DFT results

Within MACE-MPA-0 (machine-learned potential), NbIrCo2 (space group P4/mmm) is found to have a bulk modulus B0 of 280 GPa.
Within PET-MAD-S 1.6 (machine-learned potential), Ta2NbWO8 (space group P2/m) is found to have a bulk modulus B0 of 255 GPa.
Within DFT-LDA, Cs2RbTaS8 (space group I-42m) is found to have a bulk modulus B0 of 24 GPa.
Within PET-OMat-S (machine-learned potential), TaCrN2 (space group P3m1) is found to have a bulk modulus B0 of 200 GPa.
Within DFT (PBE), Pb3PtS8 (space group R-3m) is found to have a bulk modulus B0 of 30 GPa.
Within DFT (PBE), WMoN2 (space group Pmm2) is found to have a bulk modulus B0 of 355 GPa.
InGa4N5 (space group Imm2) was studied in SevenNet-l3i5 (machine-learned potential), where its bulk modulus B0 equals 162 GPa.
Within DFT (PBE), Ca6PAsCl6 (space group P4/mmm) is found to have a bulk modulus B0 of 39 GPa.
Within MACE-MPA-0 (machine-learned potential), La3BiO4Cl4 (space group I4mm) is found to have a bulk modulus B0 of 59 GPa.
Experimentally, BeSe (F-43m) has a bulk modulus of 92.2 GPa. wurtzite BeSe was studied in DFT (PBE), where its bulk modulus B0 equals 75 GPa.
Within SevenNet-0 (machine-learned potential), CuBiTe2 (space group R-3m) is found to have a bulk modulus B0 of 56 GPa.
Within MACE-MPA-0 (machine-learned potential), MgCdIn4O8 (space group F-43m) is found to have a bulk modulus B0 of 125 GPa.
When YB6 (Pm-3m) is measured, the bulk modulus is 165.9 GPa (cubic CaB6-type, 300 K, synchrotron X-ray diffraction in diamond anvil cell). YB6 (space group Pm-3m) was studied in r2SCAN meta-GGA, where its bulk modulus B0 equals 180 GPa.
Experiment gives Fe (Im-3m) a bulk modulus of 168 GPa (293 K). Fe (space group Fm-3m) was studied in PW91 (remark: doubtful), where its bulk modulus B0 equals 296 GPa.
Rb3AuO2 (space group R-3c) was studied in MACE-MPA-0+D3(BJ) (machine-learned potential), where its bulk modulus B0 equals 29 GPa.
Within MACE-MPA-0+D3(BJ) (machine-learned potential), half-Heusler TiNiSi is found to have a bulk modulus B0 of 160 GPa.
Within DFT (PBE), Li2CaMgP2O8 (space group P-3) is found to have a bulk modulus B0 of 92 GPa.
NiAg (space group R-3m) was studied in MACE-MPA-0 (machine-learned potential), where its bulk modulus B0 equals 123 GPa.
Experiment gives SnS (Pnma) a bulk modulus of 36.6 GPa (synchrotron powder XRD under pressure). Within r2SCAN meta-GGA, SnS (space group Fm-3m) (on the lattice of SnSe) is found to have a bulk modulus B0 of 37 GPa.
TiPtPd2Si4 (space group Pm) was studied in DFT (PBE) (remark: doubtful: it relaxed to a cell whose proportions differ from the given one's by over 8%), where its bulk modulus B0 equals 139 GPa.
In the lab, RuO2 (P42/mnm) shows a bulk modulus of 270 GPa (rutile, K' assumed 4). Within DFT (PBE), RuO2 (space group P42/mnm) is found to have a bulk modulus B0 of 256 GPa.
MgGeAs2 (space group I-42d) was studied in MACE-MPA-0 (machine-learned potential), where its bulk modulus B0 equals 56 GPa.
Within MACE-MPA-0 (machine-learned potential), Ga4AlN5 (space group I-4) is found to have a bulk modulus B0 of 157 GPa.
VHf (space group Pm-3m) was studied in DFT (PBEsol) (remark: not the ground state), where its bulk modulus B0 equals 105 GPa.